Crystal & Symmetry & System & Method & Result & measured \\
\hline
LiSr8Cu3(AsO4)7(SO4) & P1 & - & r2SCAN+U & K$_{0}$ 59 GPa & - \\
ZnSc$_{4}$In$_{2}$SnS$_{12}$ & P2$_{1}$, monoclinic & - & r²SCAN & K$_{0}$ 31 GPa & - \\
AlGe$_{2}$As & P222$_{1}$, orthorhombic & - & r2SCAN+rVV10 & E$_{form}$ -0.1 eV/atom & - \\
Ca5Pb2O8 & Immm & - & HSE06 & calculated lowest direct bandgap 3.00 eV; density ρ 5.36 g/cm^3; energy above the convex hull of competing phases 69 meV/atom & - \\
iron(III) vanadate & P$\bar{1}$, triclinic & element: Li & r2SCAN+U & interstitial lithium storage capacity 151 mAh/g & - \\
BiSe & R3m & - & LDA & volume 28 Å³ per atom & BiSe (Fm-3m): volume = 26.87 Å³/atom (diffraction) \\
potassium ditungstate & Cmce, orthorhombic & - & r²SCAN & density ρ 4.88 g/cm^3; energy above the convex hull of competing phases 28 meV/atom; E$_{coh}$ 5.76 eV/atom & - \\
Zn2P & P-3m1 & - & r²SCAN & shear modulus μ 29 GPa; Young's modulus of elasticity 76 GPa & - \\